DFT results

PBEsol predicts that tetragonal RuCu₃Al₅ (I4̄m2) (-2.4% uniaxial strain parallel to [100]) has a mean atomic volume of 15.3 Å³ per atom.
r2SCAN predicts that Al4Ni3Ag (P-4m2) (+0.8% uniaxial strain along [001]) has a mean atomic volume of 13.3 Å³ per atom.
BEEF-vdW gives RuNi3Cu4 (Cmm2) (remark: doubtful) a mean atomic volume of 12.1 Å³ per atom.
PBEsol predicts that orthorhombic Ba₂SrY₃Ag₃Ga₃ (Imm2) has a mean atomic volume of 26.2 Å³ per atom.
PBEsol predicts that LaNa3Te3 (R-3) has a mean atomic volume of 34.7 Å³ per atom.
r²SCAN+rVV10 gives monoclinic C₁₄H₂₄Si₂ (C2/m) (at 2 GPa) a mean atomic volume of 8.4 Å³ per atom. When C14H24Si2 (C2/m) at ambient pressure is measured, the volume is 10.27 Å³/atom (173 K, diffraction).
SevenNet-l3i5 (machine-learned potential) gives rhombohedral Mo₃Si₄C₇ (R3m) (at 10 GPa) a mean atomic volume of 11.1 Å³ per atom.
PET-OMat-S (machine-learned potential) gives perovskite FeTiO3 (Pnma) (remark: not the ground state) a mean atomic volume of 10.4 Å³ per atom. As measured, FeTiO3 (R-3) has a volume of 10.53 Å³/atom (diffraction).
PBEsol gives LaPd4Al3 (C2/m) (+2% biaxial strain in the (0001) plane) (remark: doubtful: it relaxed to a cell whose proportions differ from the given one's by over 8%) a mean atomic volume of 17.7 Å³ per atom.
r2SCAN gives tetragonal Zn₂VSe₄ (I4̄) a mean atomic volume of 24.3 Å³ per atom.
r2SCAN gives Sc2TaNbO8 (P2) a mean atomic volume of 11.7 Å³ per atom.
r2SCAN gives trigonal In₄Al₂NAs₅ (P3m1) (at 1.5 GPa) a mean atomic volume of 23.7 Å³ per atom.
HSE06+D3 gives monoclinic C₄H₁₀N₄O₂ (P2₁/c) a mean atomic volume of 8.0 Å³ per atom. When C4H10N4O2 (P21/c) is measured, the volume is 8.16 Å³/atom (173 K, diffraction).
r2SCAN gives orthorhombic HfNiSi₂ (Cmcm) a mean atomic volume of 14.2 Å³ per atom.
PBEsol predicts that monoclinic Tl₂CdTe₂ (P2₁/m) has a mean atomic volume of 34.2 Å³ per atom.
r2SCAN gives orthorhombic WSiO₄ (Pmm2) (40% unlike-species pairs, Pmm2 ordering) a mean atomic volume of 9.8 Å³ per atom.